Computed values

PET-OMat-S (machine-learned potential) predicts that AuPdNi2 (space group I-4m2, no. 119) (remark: without LO-TO splitting) has a highest zone-center phonon of 216 cm⁻¹.

GGA-PBE predicts that Li2CSe3 (space group P63/mcm) (remark: without LO-TO splitting) has a highest zone-center phonon of 735 cm⁻¹.

MACE-MPA-0 (machine-learned potential) predicts that RuCoIr2Si8 (space group P4mm, no. 99) (remark: without LO-TO splitting) has a highest zone-center phonon of 361 cm⁻¹.

SevenNet-0 (machine-learned potential) predicts that zinc-blende InP (-3% biaxial strain in the (001) plane) (remark: without LO-TO splitting) has a highest zone-center phonon of 274 cm⁻¹. In experiments on unstrained InP (zincblende, F-43m), the highest zone-centre phonon is 308.2 cm⁻¹ (4.2 K, quoted from earlier work).

GFN1-xTB (tight binding) gives SnPb3Se4 (space group Pm-3m, no. 221) (remark: without LO-TO splitting) a highest zone-center phonon of 115 cm⁻¹.

SevenNet-l3i5 (machine-learned potential) predicts that LaYAl2O6 (space group I-42m, no. 121) (remark: without LO-TO splitting) has a highest zone-center phonon of 722 cm⁻¹.

GGA-PBEsol predicts that antifluorite Li2Te (space group Fm-3m) (remark: without LO-TO splitting) has a highest zone-center phonon of 305 cm⁻¹.

GGA-PBEsol gives Li2PdO2 (space group Immm) (-1.5% uniaxial strain along [010]) (remark: without LO-TO splitting) a highest zone-center phonon of 654 cm⁻¹.

GGA-PBEsol predicts that a sheet of InGaSe2 (remark: without LO-TO splitting) has a highest zone-center phonon of 267 cm⁻¹.

MACE-MPA-0 (machine-learned potential) predicts that TiNiAl (space group P3m1, no. 156) (remark: without LO-TO splitting) has a highest zone-center phonon of 293 cm⁻¹.

GGA-PBEsol predicts that ordered AlP0.5As0.5 (space group R3m, no. 160) (-3% biaxial strain in the (0001) plane) (remark: without LO-TO splitting) has a highest zone-center phonon of 439 cm⁻¹.

r²SCAN gives CuPt-ordered In0.5Ga0.5Sb (remark: without LO-TO splitting) a highest zone-center phonon of 209 cm⁻¹.

PET-OMat-S+D3(BJ) (machine-learned potential) predicts that InOBr (space group Pmmn, no. 59) (+3% uniaxial strain along [010]) (remark: without LO-TO splitting) has a highest zone-center phonon of 556 cm⁻¹.

PET-OMAD-S (machine-learned potential) gives a sheet of GeSSe (remark: without LO-TO splitting) a highest zone-center phonon of 363 cm⁻¹.

PET-OMAD-S (machine-learned potential) predicts that ordered Sn0.5Ge0.25Si0.25 (space group R3m, no. 160) (remark: without LO-TO splitting) has a highest zone-center phonon of 354 cm⁻¹.

MACE-MPA-0 (machine-learned potential) gives ScAlN2 (space group P4/mmm) (remark: without LO-TO splitting) a highest zone-center phonon of 553 cm⁻¹.

GGA-PBE predicts that ordered Cd0.5Zn0.5Te (space group P-4m2, no. 115) (remark: without LO-TO splitting) has a highest zone-center phonon of 163 cm⁻¹.

MACE-MPA-0 (machine-learned potential) predicts that Ta3V3B8 (space group Cm, no. 8) (remark: without LO-TO splitting) has a highest zone-center phonon of 798 cm⁻¹.

PET-OMAD-S (machine-learned potential) predicts that cubic SrWO3 (on the lattice of BaWO3) (remark: without LO-TO splitting) has a highest zone-center phonon of 592 cm⁻¹.

GGA-PBEsol gives CdZn3S3Se (space group R3m, no. 160) (+3% biaxial strain in the (0001) plane, other dimensions held) (remark: without LO-TO splitting) a highest zone-center phonon of 278 cm⁻¹.

GGA-PBEsol gives δ′-NbN (remark: without LO-TO splitting) a highest zone-center phonon of 663 cm⁻¹.

GGA-PBEsol gives ordered In0.5Ga0.5As (space group P3m1, no. 156) (+1.5% biaxial strain in the (11-20) plane) (remark: without LO-TO splitting) a highest zone-center phonon of 235 cm⁻¹.

PBE+D3(BJ) predicts that 1T-HfS2 (remark: without LO-TO splitting) has a highest zone-center phonon of 333 cm⁻¹. As measured, it has a highest zone-centre phonon of 340.2 cm⁻¹ (1T, 300 K, Raman scattering).

PBEsol+D3(BJ) predicts that hexagonal GaP (remark: without LO-TO splitting) has a highest zone-center phonon of 382 cm⁻¹. Experimentally, GaP (zincblende, F-43m) has a highest zone-centre phonon of 365 cm⁻¹ (quoted experimental phonon frequency).